At the DFT (LDA) level, TiAl [R-3m, #166] shows a density of states within about 0.2 eV of the Fermi energy of 1.055 states/eV per atom, an avg. Fermi velocity v_F of 3.003 10⁵ m/s and a structural energy difference relative to the P-6m2 form of 61.01 meV per atom. According to optB88-vdW, Ag2FBr [Amm2] (remark: doubtful: the cell's symmetry or starting geometry may have kept it from a lower structure) has a density of states within about 0.2 eV of the Fermi energy of 0.085 states/eV per atom. According to PBE+D3(BJ), TiSnTaS6 [P3m1, #156] (under biaxial strain of +2% in the (0001) plane) has a density of states within about 0.2 eV of the Fermi energy of 0.315 states/eV per atom, a strain energy of 7.939 meV per atom and an average in-plane stress (tensile positive) of 3.341 GPa. According to DFT-PBEsol, Ru7Ir3 [P3m1, #156] (+1.12% shear, axes [11-20] and [1-100]) has a density of states within about 0.2 eV of the Fermi energy of 0.798 states/eV per atom, a strain energy of 1.226 meV per atom and a τ of 2.540 GPa. At the LDA (VWN) level, AuCuNiSn [F-43m, #216] shows a density of states within about 0.2 eV of the Fermi energy of 0.466 states/eV per atom and an avg. Fermi velocity v_F of 7.050 10⁵ m/s. At the DFT-PBE level, WTa3N4 [P-3m1, #164] shows a density of states within about 0.2 eV of the Fermi energy of 0.239 states/eV per atom. According to rVV10, NbAs [P63mc] (remark: doubtful) has a density of states within about 0.2 eV of the Fermi energy of 0.628 states/eV per atom. At the WC level, a 2D slab of HfTaSe2Te2 shows a density of states within about 0.2 eV of the Fermi energy of 0.464 states/eV per atom. At the PW91 level, Nb3Sn [Pm-3m, #221] (under biaxial strain of -1.5% in the (111) plane) shows a density of states within about 0.2 eV of the Fermi energy of 1.010 states/eV per atom, an avg. Fermi velocity v_F of 3.012 10⁵ m/s, a strain energy of 7.671 meV per atom and an average in-plane stress (tensile positive) of -4.747 GPa. At the DFT-PBEsol level, CuScCr2Se6 [R3, #146] (same cell size and shape as CuAlCr2Se6) shows a density of states within about 0.2 eV of the Fermi energy of 0.418 states/eV per atom, a spin polarization around the Fermi energy of 47.09 % and a largest on-site spin moment of 2.445 μ_B. At the DFT-PBEsol level, Mo3C2 [P63/mmc] (on the lattice of Ti3C2) shows a density of states within about 0.2 eV of the Fermi energy of 0.596 states/eV per atom. According to PW91, TiFe [Pm-3m, #221] (at 8 GPa) (remark: doubtful) has a density of states within about 0.2 eV of the Fermi energy of 0.298 states/eV per atom. According to RPBE, Ga2NAs [P3m1, #156] (same cell size and shape as Ga2NP) has a density of states within about 0.2 eV of the Fermi energy of 0.129 states/eV per atom. At the DFT-PBEsol level, VCoSi4 [R-3m, #166] shows a density of states within about 0.2 eV of the Fermi energy of 0.451 states/eV per atom. According to DFT-PBE, HfZrTiSe6 [P3m1, #156] (remark: doubtful) has a density of states within about 0.2 eV of the Fermi energy of 0.144 states/eV per atom. According to r2SCAN+rVV10, theta-Ni2Si [P63/mmc] (at 6 GPa) has a density of states within about 0.2 eV of the Fermi energy of 0.531 states/eV per atom. In the lab, SrMn2As2 (trigonal CaAl2Si2-type, P-3m1) shows an ordered moment of 3.6 μB (for Mn, neutron diffraction). According to DFT (LDA), SrMn2As2 [P-3m1, #164] (remark: not the ground state) has a density of states within about 0.2 eV of the Fermi energy of 0.779 states/eV per atom, a spin polarization around the Fermi energy of 7.59 % and a largest on-site spin moment of 2.127 μ_B. At the PBE+D3(BJ) level, ReSeTe [P-6m2, #187] shows a density of states within about 0.2 eV of the Fermi energy of 0.874 states/eV per atom, a spin polarization around the Fermi energy of 11.28 % and a largest on-site spin moment of 0.463 μ_B. According to WC, TiNbN2 [C2/m, #12] (uniaxial strain ∥ [010]: +1.5%) has a density of states within about 0.2 eV of the Fermi energy of 0.405 states/eV per atom. Experimentally, unstrained FeNi3 (Pm-3m) has an ordered moment of 2.75 μB (for Fe, neutron diffraction). At the LAK level, FeNi3 [Cmmm, #65] (same cell size and shape as PdNi3) shows a density of states within about 0.2 eV of the Fermi energy of 0.708 states/eV per atom, an avg. Fermi velocity v_F of 3.767 10⁵ m/s, a spin polarization around the Fermi energy of -62.09 % and a largest on-site spin moment of 3.171 μ_B. According to DFT-PBEsol, Cu2NiAl [Fm-3m] has a density of states within about 0.2 eV of the Fermi energy of 0.407 states/eV per atom and an avg. Fermi velocity v_F of 7.978 10⁵ m/s. According to TPSS, Ag (at 6 GPa) has a density of states within about 0.2 eV of the Fermi energy of 0.257 states/eV per atom and an avg. Fermi velocity v_F of 14.41 10⁵ m/s. According to RPBE, NiCu3As2 [P-4m2, #115] (same cell size and shape as PtCu3As2) has a density of states within about 0.2 eV of the Fermi energy of 0.435 states/eV per atom. According to PBE+SOC, B1 HfC has a density of states within about 0.2 eV of the Fermi energy of 0.139 states/eV per atom.